DFT results

[DFT (LDA)] GaAlPSb [#160], (11-20) surface, 8.3 Å thick film: CBM depth below vacuum = 4.13 eV
[SevenNet-0 (machine-learned potential)] Nb8Ni2SnSi [#89]: compression modulus = 195 GPa
[DFT (LDA)] Si3C2Ge [#4], As-for-Ge substitution (As_{Ge}), 1 of 4 replaced: electronic DOS in a window of about ±0.4 eV centered on the Fermi energy = 0.174 states/eV per atom
[DFT (PBEsol)] cubic boron arsenide [#216], (110) surface, 15.2 Å thick film: theoretical Eg (direct) = 1.370 eV; vs expt.: bulk BAs (zinc blende, F-43m): smallest direct gap 4.12 eV (300 K, spectroscopic ellipsometry)
[AM05] V5S4 [#87], (110) surface, 12.5 Å thick film: theoretical band gap Eg = 0.00 eV
[HSE06@PBE] YNbO4 [P21]: theoretical Eg (direct) = 4.869 eV; vs expt.: YNbO4 (C2/c): band gap 4.1 eV
[DFT (LDA)] MnPdGe [#189], (10-10) surface, 4.0 Å thick film: surface energy γ = 1.74 J/m^2
[DFT (PBEsol)] CdZn3O4 [P3m1], neutral Cd-on-Zn antisite (site 2 of 3), 32-atom cell, from the pure elements: formation enthalpy = 1.11 eV
[DFT (PBE)] rock-salt calcium oxide, (110) surface, 3.4 Å thick film: CBM depth below vacuum = 1.51 eV; vs expt.: CaO (Fm-3m): electron affinity 1 eV
[DFT (LDA)] TaNbN2 [#187]: electronic DOS in a window of about ±0.4 eV centered on the Fermi energy = 0.101 states/eV per atom
[DFT (PBEsol)] In5GaTe6, sheet: CBM effective mass = 0.15 m_e
[DFT (PBE)] tungsten digermanide [#139]: electronic DOS in a window of about ±0.2 eV centered on the Fermi energy = 0.297 states/eV per atom, average Fermi velocity = 4.594 10⁵ m/s
[PET-OMat-S (machine-learned potential)] NbWMoS6 [#8], two-dimensional structure, 1 ML (remark: doubtful: it includes the strain energy of another functional's geometry): formation energy = -0.93 eV per atom
[SevenNet-l3i5 (machine-learned potential)] Nb3VN4 [P-6m2], (11-20) surface, 7.3 Å film: surface energy γ = 1.64 J/m^2
[MACE-MPA-0 (machine-learned potential)] Al3BiAsSb [#156], Pb-for-Al substitution (Pb_{Al}) (next to 1 As and 3 Sb), 1 of 12 replaced: energy of substitution = 1.15 eV
[HSE06@PBE] zirconia, slab cut parallel to the (100) plane, approx. thickness 8 Å, S instead of the outermost O: CBM depth below vacuum = 4.65 eV
[rSCAN] CaHgF4 [#65], (100) surface, 10.9 Å thick film: CBM depth below vacuum = 5.98 eV
[DFT (PBE)] TaNbAsP [Pc]: V/N = 16.8 Å^3/atom
[HSE06@PBE] NaBiO2 [#15]: theoretical Eg (direct) = 1.969 eV
[DFT (PBEsol)] Al2AsP [P-4m2]: V/N = 21.6 Å^3/atom
[PET-OMat-S (machine-learned potential)] Mg2TiGeO6 [#146], Ga-for-Ge substitution (Ga_{Ge}), 1 of 4 replaced: energy of substitution = 0.98 eV
[HSE06@PBE] Ga3PAs2 [I-4m2], (100) surface, 4.0 Å film: theoretical Eg (direct) = 2.261 eV
[RPBE+D3] Cd4Se3S [#221]: electronic DOS in a window of about ±0.4 eV centered on the Fermi energy = 0.123 states/eV per atom
[optB88-vdW] NbAs [I41md], (110) surface, 8.5 Å film (remark: doubtful: it includes the strain energy of another functional's geometry): surface energy γ = 1.92 J/m^2
[MACE-MPA-0 (machine-learned potential)] SnSi4 [Cm], neutral Sn interstitial, 30-atom cell, Si-rich: formation enthalpy = 2.35 eV
[DFT (PBE)] Bi3V3N8 [#6]: unit-cell parameter a = 8.031 Å, length of lattice vector b = 3.326 Å, lattice constant c = 9.223 Å
[DFT (PBEsol)] VFe, slab cut parallel to the (110) plane, thickness t ≈ 10 Å (remark: doubtful): WF = 4.56 eV
[hybrid DFT (HSE06)] SrCeO3 [P3m1]: theoretical Eg (direct) = 3.548 eV
[SevenNet-0 (machine-learned potential)] Sr2TiSnO6 [#225] (remark: doubtful: the cell and its end members may not have kept one structure): SrTiO3–SrSnO3 mixing energy (Pm-3m endmembers as reference) = -4.445 meV atom⁻¹
[DFT (PBEsol)] Mo2Re [#69], (100) surface, 4.7 Å thick film: mean nearest-neighbour distance = 2.544 Å, vertical distance between the film's topmost and bottommost nuclei = 2.930 Å, minimum nearest-neighbour distance = 2.490 Å
[DFT (PBEsol)] Zr2Si [I4/mcm], (101) surface, 8.2 Å film: mean nearest-neighbour distance = 2.709 Å, vertical distance between the film's topmost and bottommost nuclei = 6.647 Å, minimum nearest-neighbour distance = 2.613 Å
[r²SCAN+rVV10] WMoS4 [#59], two-dimensional structure, 1 ML: ionization energy = 6.02 eV